DFT results

r2SCAN+rVV10 gives orthorhombic AgGaTeSe (No. 24) a bulk modulus B of 52 GPa. r2SCAN gives tetragonal ordered RhIn0.75Al0.25 (No. 123) a bulk modulus B of 181 GPa. r2SCAN predicts that hexagonal Ba3(BO3)As (No. 194) has a bulk modulus B of 49 GPa. r2SCAN predicts that lambda-MoFe2 has a bulk modulus B of 201 GPa. r2SCAN+rVV10 predicts that orthorhombic Rb2LiNbSe4 (No. 70) has a bulk modulus B of 16 GPa. r2SCAN gives cubic Fe2MnSi (No. 225) a bulk modulus B of 223 GPa. r2SCAN+rVV10 gives triclinic Ba3Te4O11 (No. 2) a bulk modulus B of 38 GPa. r2SCAN predicts that orthorhombic Cu2GeTeS2 (No. 44) has a bulk modulus B of 71 GPa. r2SCAN gives monoclinic Hf2CoAs (No. 11) a bulk modulus B of 148 GPa. r2SCAN+U gives monoclinic Cr(BF4)F (No. 15) a bulk modulus B of 13 GPa. r2SCAN gives tetragonal LaCo2Ge2 (No. 139) a bulk modulus B of 105 GPa. r2SCAN+rVV10 gives table salt a bulk modulus B of 29 GPa. Experiment gives NaCl (Fm-3m) a bulk modulus of 25.1 GPa. r2SCAN+rVV10 predicts that ZrAsTe (Immm) has a bulk modulus B of 71 GPa. r2SCAN predicts that rhombohedral Pd4Al3Ge (No. 146) has a bulk modulus B of 161 GPa. r2SCAN predicts that tetragonal Fe5NiB2 (No. 140) has a bulk modulus B of 191 GPa. r2SCAN+rVV10 predicts that cubic Cs2TlAgF6 (No. 225) has a bulk modulus B of 53 GPa. r2SCAN gives cubic AcIr2 (No. 227) a bulk modulus B of 172 GPa. r2SCAN predicts that Zr3Ge2 (P4/mbm) has a bulk modulus B of 131 GPa. r2SCAN gives Co21Ga2B6 (Fm-3m) a bulk modulus B of 239 GPa. r2SCAN+rVV10 gives tetragonal Y4SbTe3 (No. 139) a bulk modulus B of 67 GPa. r2SCAN+U gives rhodonite (manganese metasilicate) (No. 2) a bulk modulus B of 102 GPa. In the lab, MnSiO3 (clinopyroxene P21/c) shows a bulk modulus of 102 GPa. r2SCAN+rVV10 predicts that tetragonal MgHg2CdTe4 (No. 121) has a bulk modulus B of 42 GPa. r2SCAN+rVV10 predicts that trigonal AlSiTe3 (No. 162) has a bulk modulus B of 30 GPa. r2SCAN gives tetragonal Mg2Tc (No. 129) a bulk modulus B of 72 GPa.